- CuAu-type GaInAs₂: SCAN+rVV10 volume per atom 25 Å3/atom
- LaRhAl5 [P4/mmm]: SCAN+rVV10 volume per atom 19 Å3/atom
- AlNiCrTi [F-43m], under uniaxial strain of +1.2% in the [001] direction: HSE06 volume per atom 14 Å3/atom
- Li2Ga2SeS3 [C2]: HSE06 volume per atom 21 Å3/atom
- In₂CuAgAu₂ [C2]: r²SCAN volume per atom 18 Å3/atom
- Cd₃ZnSe₄ [Amm2]: SevenNet-0 (machine-learned potential) volume per atom 30 Å3/atom
- NbTaBaO₆ [Cm], under uniaxial strain of +0.75% in the [001] direction: LDA volume per atom 15 Å3/atom
- K₂Sb₂SSe₃ [P1]: PET-OMAD-S (machine-learned potential) volume per atom 31 Å3/atom
- Nb4Mo3Pt [Pmmm]: rev-vdW-DF2 volume per atom 17 Å3/atom
- Ca2ScRuO6 [Fm-3m]: rMS-RPBEl (remark: not the ground state) volume per atom 13 Å3/atom
- CaIrO3-type magnesium metasilicate, under uniaxial strain of +1% in the [010] direction: PET-OMat-S+D3(BJ) (machine-learned potential) volume per atom 8 Å3/atom [experimental value: unstrained MgSiO3 (Pbca): volume 10.41 Å³/atom (diffraction)]
- MgGeTe₂ [R-3m]: r2SCAN-L volume per atom 27 Å3/atom